According to MEAM (force field), TiCo (Pm-3m) (-3% biaxial strain in the (001) plane) (remark: not the ground state) has a volume of 12.1 Å³/atom. According to DFT-PBEsol, CdCePd (P-62m) has a N(E) within ~0.2 eV of E_F of 2.729 states/eV per atom, a spin polarization around the Fermi energy of 58.07 % and a highest spin moment of any atom of 0.510 μB. At the DFT-PBE level, TaNb3As2P2 (Cm, no. 8) (+1% (001) biaxial strain) shows a calculated energy gap of 0.00 eV. According to r2SCAN+D3(BJ), In2Ga6Se5S3 (P3m1, no. 156) ((0001) biaxial strain, ε_∥ = -2.25%, ε_⊥ = 0) has a ΔE vs. the undeformed cell of 10.79 meV per atom and an average in-plane normal stress (+ tensile, − compressive) of -3.153 GPa. At the DFT-PBEsol level, Pb4CdS4Se (Cm, no. 8) shows a cell parameter a of 13.70 Å, a lattice parameter b of 4.143 Å, a lattice parameter c of 10.12 Å, a ρ of 7.633 g/cm^3, a mean nearest-neighbour (NN) spacing of 2.834 Å and a conventional-cell β of 119.6 deg. At the PBE+D3(BJ) level, In2SeS (P63mc, no. 186) shows an elastic modulus C13 of 12.98 GPa, an elastic modulus C33 of 37.14 GPa, an elastic modulus C44 of 8.78 GPa and an isotropic Poisson ratio (VRH) of 0.277. According to DFT-PBEsol, GaAlO3 (R32, no. 155) (R32 configuration, 12% heteroatomic pairs) has a configurational energy relative to the ordered R32 structure containing 75% unlike pairs of -0.322 meV per atom. According to PET-OMAD-S (machine-learned potential), MoTiS4 (Cmmm, no. 65) has a minimum optical phonon frequency ω_min at the Γ point (imaginary modes negative) of 65.33 cm⁻¹. At the optB88-vdW level, 3R-MoS2 (R3m) (at 6 GPa) shows a volume of 16.7 Å³/atom. When MoS2 (R3m) at ambient pressure is measured, the volume is 17.73 Å³/atom (diffraction). According to DFT-PBE, HoNi6Ge4Si2 (P6/mmm, no. 191) has a volume of 13.5 Å³/atom. According to DFT-PBE, zeta-dimanganese nitride (+2.4% strain along [001], no Poisson relaxation) has a mean nearest-neighbour (NN) spacing of 1.934 Å, a shortest Mn–neighbor distance in the first coordination shell of 1.934 Å and a maximum distance from Mn to its first-shell neighbors of 1.971 Å. According to rev-vdW-DF2, TiSSe (P-3m1) (on the lattice of HfSSe) has a N(E) within ~0.2 eV of E_F of 0.321 states/eV per atom, a Voigt–Reuss–Hill shear modulus of 16.40 GPa, a Hill-averaged Young's modulus of 35.44 GPa, an elastic modulus C11 of 79.16 GPa, an elastic modulus C12 of 6.86 GPa and an elastic modulus C13 of -0.50 GPa. At the DFT (LDA) level, PbMg4SeTe4 (R3m, no. 160) shows an effective mass of electrons of 0.65 mₑ. At the DFT-r2SCAN level, Hf2Zr2NbC3N2 (Imm2, no. 44) shows a N(E) within ~0.2 eV of E_F of 0.263 states/eV per atom. At the PET-OMat-S (machine-learned potential) level, LuAlN2 (P4/mmm, no. 123) shows a compression modulus of 192 GPa. At the MACE-MPA-0+D3(BJ) (machine-learned potential) level, thallium lead iodide (TlPbI3) (Pm-3m, no. 221) (remark: without LO-TO splitting) shows a highest phonon wavenumber at q = 0 (without LO–TO splitting) of 99 cm⁻¹.